Computed values

crystal	symmetry	method	result	observed
Na₂PoTe	Cmcm	DFT-HSE06	theoretical smallest valence-to-conduction band separation at the same k-point 1.88 eV	-
wurtzite InP	P63mc	DFT-HSE06	theoretical smallest valence-to-conduction band separation at the same k-point 1.48 eV	InP (P63mc): band gap 1.42 eV (nanostructure, 300 K, photoluminescence)
SnSrBa	P4/nmm	DFT-HSE06	theoretical smallest valence-to-conduction band separation at the same k-point 0.41 eV	-
HgCsCl	P4/nmm	DFT-HSE06	theoretical smallest valence-to-conduction band separation at the same k-point 1.97 eV; theoretical density 4.79 g cm⁻³; energy relative to the most stable decomposition products 76 meV/atom	-